Computed values

r2SCAN+D4 run on CuPS3 (P4_2/mnm) finished: calculated band gap = 1.38 eV [observed: band gap = 2.2 eV (298 K, UV-vis diffuse reflectance)]
r2SCAN run on Na2ZnSnSeTe3 (Cm) (remark: without LO-TO splitting) finished: top optical phonon = 216 cm⁻¹
PBEsol run on YPtZnAl2 (I4mm) finished: volume = 18.2 Å³ per atom
r2SCAN run on PbHg3ZnS5 (R3m) finished: energy of formation = -0.38 eV per atom
PBEsol run on hexagonal Mg3BN3, ε_biax = +1% in the (11-20) plane, all other strains zero finished: energy relative to the unstrained cell = 1.779 meV/atom, mean in-plane stress, positive in tension = 2.417 GPa
PBEsol run on Pt3Se2S6 (P1) (remark: doubtful: the cell and its end members may not have kept one structure) finished: energy of mixing from Pt3Se8 and Pt3S8 in the R-3 structure = -1.064 meV/atom
LAK run on Rb2MgI4 (I4/mmm) finished: calculated smallest direct gap = 3.507 eV
MACE-MPA-0 (machine-learned potential) run on Na2HfSeO6 (R-3) finished: elastic constant C44 = 47.40 GPa, Poisson's ratio (Hill average) = 0.311, longitudinal speed of sound in a polycrystal = 6.160 km/s, transverse speed of sound in a polycrystal = 3.227 km/s, elastic Debye temperature = 478.0 K
r2SCAN run on Li3TbBi2 (P-3m1) finished: energy of formation = -0.84 eV per atom
LDA run on CoCd2O3 (Cc) (remark: not the ground state) finished: density of states within about 0.4 eV of the Fermi level = 0.505 states/eV per atom, spin polarisation near the Fermi level = -89.22 %, largest spin moment on one atom = 2.637 μB
MACE-MPA-0 (machine-learned potential) run on Au7Cu (Fm-3m) finished: energy of formation = 0.01 eV per atom
HSE06 run on Ba2SrMn2O8 (R-3m), -0.75% (0001) biaxial strain finished: lattice constant a = 5.643 Å, lattice constant c = 21.17 Å, density = 5.121 g/cm³, mean distance to the nearest neighbour = 1.877 Å, shortest distance from Ba to its first shell of neighbours = 2.531 Å, longest distance from Ba to its first shell of neighbours = 2.893 Å
LDA run on Li2CdGeS2Se2 (C2) finished: hole mass (harmonic mean over directions) = 0.540 m_e
PBEsol run on Ag2ZnSiSSe3 (Cm), -0.8% (100) biaxial strain finished: energy relative to the unstrained cell = 0.929 meV/atom, mean in-plane stress, positive in tension = -0.816 GPa
BEEF-vdW run on KLaTi2O6 (Imm2) finished: volume = 12.4 Å³ per atom
PBEsol run on PbSb2O6-type CaSb2O6 (P-31m), -3% (0001) biaxial strain finished: lattice constant a = 5.119 Å, lattice constant c = 5.180 Å, density = 5.362 g/cm³, mean distance to the nearest neighbour = 2.029 Å, shortest distance from Sb to its first shell of neighbours = 1.988 Å, longest distance from Sb to its first shell of neighbours = 1.988 Å [observed: unstrained CaSb2O6 (P-31m): a = 5.241, c = 5.022 Å]
HSE06 run on InGa3Al2N6 (Cm) finished: volume = 11.7 Å³ per atom
PBEsol run on Pd10ZnCd (C2/m) finished: calculated band gap = 0.00 eV
HSE06 run on Ca2Si3 (Immm) finished: energy of formation = -0.28 eV per atom
BLYP run on Ti4N (Pm-3m) finished: volume = 14.9 Å³ per atom
LDA run on PdP2 (C2/c) finished: calculated smallest direct gap = 0.633 eV
r2SCAN+D4 run on Cs3PS3 (R3m) finished: lowest optical phonon at the zone centre (negative if imaginary) = 43.62 cm⁻¹, mean electronic relative permittivity = 3.748, long-wavelength refractive index (mean over directions) = 1.936, birefringence (extraordinary less ordinary index) = -0.081
r2SCAN run on CdMgSSe (Pm) finished: energy of formation = -1.17 eV per atom
HSE06 run on LiScAlBiO6 (R3) finished: calculated band gap = 2.76 eV